DFT results

## tetragonal LiTiPt2 (P4/mmm, #123)
WC results
density of states within about 0.2 eV of the Fermi level: 0.555 states/eV per atom
mean Fermi velocity: 4.185 10⁵ m/s

## orthorhombic ordered Hf0.5Ti0.5VN2 (Pmm2, #25), under uniaxial strain of +1.6% in the [001] direction
DFT (PBEsol) results
density of states within about 0.2 eV of the Fermi level: 0.608 states/eV per atom
energy relative to the unstrained cell: 3.027 meV/atom
uniaxial stress, positive in tension: 6.591 GPa

## monoclinic Sc2CoSnGe (C2/m, #12)
SG4 results
density of states within about 0.2 eV of the Fermi level: 0.619 states/eV per atom

## rhombohedral CuBi2PtO6 (R3, #146)
r2SCAN meta-GGA results
density of states within about 0.2 eV of the Fermi level: 0.376 states/eV per atom
spin polarisation near the Fermi level: -98.66 %
largest spin moment on one atom: 0.554 μB

## hexagonal BaRh3Sn2 (P6/mmm, #191)
DFT (PBEsol) results
density of states within about 0.2 eV of the Fermi level: 0.378 states/eV per atom

## In2BiS (R-3m)
r2SCAN+D4 results
density of states within about 0.2 eV of the Fermi level: 0.406 states/eV per atom

## Hf2NbAl (Cmcm), -3% uniaxial strain along [001]
DFT (PBEsol) results
density of states within about 0.2 eV of the Fermi level: 0.811 states/eV per atom
energy relative to the unstrained cell: 8.561 meV/atom
uniaxial stress, positive in tension: -4.814 GPa

## cubic Ba2FePbO6 (Fm-3m, #225), at a pressure of 12 GPa
PBEsol+U results
remark: not the ground state
density of states within about 0.2 eV of the Fermi level: 0.120 states/eV per atom
spin polarisation near the Fermi level: 98.43 %
largest spin moment on one atom: 3.628 μB

## cubic MgY (Pm-3m, #221), using the MgLa cell parameters
WC results
density of states within about 0.2 eV of the Fermi level: 1.369 states/eV per atom
mean Fermi velocity: 2.949 10⁵ m/s

## orthorhombic MnPtCo3Ni3 (Amm2, #38), ε_biax = +1% in the (010) plane
DFT (PBEsol) results
density of states within about 0.2 eV of the Fermi level: 1.178 states/eV per atom
spin polarisation near the Fermi level: -32.71 %
largest spin moment on one atom: 2.945 μB
energy relative to the unstrained cell: 1.134 meV/atom
mean in-plane stress, positive in tension: 1.974 GPa

## L10 iron platinum (P4/mmm, #123), at a pressure of 2 GPa
HSE03 results
density of states within about 0.2 eV of the Fermi level: 0.395 states/eV per atom
spin polarisation near the Fermi level: -46.07 %
largest spin moment on one atom: 3.355 μB
measured: FePt (P4/mmm): ordered moment = 2.8 μB (for Fe, by neutron diffraction, on a bulk sample)

## tetragonal FeCo2Ga3 (P4/mmm, #123), ε_biax = +3% in the (001) plane
DFT (PBEsol) results
density of states within about 0.2 eV of the Fermi level: 0.726 states/eV per atom
spin polarisation near the Fermi level: -26.44 %
largest spin moment on one atom: 0.230 μB
mean in-plane stress, positive in tension: 8.351 GPa

## Nb4Ni (Fmmm)
DFT (PBEsol) results
density of states within about 0.2 eV of the Fermi level: 0.981 states/eV per atom

## tetragonal HfTiMoCo (P4mm, #99)
DFT-LDA results
density of states within about 0.2 eV of the Fermi level: 0.968 states/eV per atom
mean Fermi velocity: 2.885 10⁵ m/s

## cubic TiBi (P2_13, #198), using the ZrBi cell parameters
mBEEF results
density of states within about 0.2 eV of the Fermi level: 0.706 states/eV per atom

## rhombohedral W2Ru5 (R-3m, #166), (0001)-plane biaxial strain: +2.4%, cell clamped out of plane
HSE06 hybrid DFT results
density of states within about 0.2 eV of the Fermi level: 0.832 states/eV per atom
energy relative to the unstrained cell: 34.48 meV/atom
mean in-plane stress, positive in tension: 15.62 GPa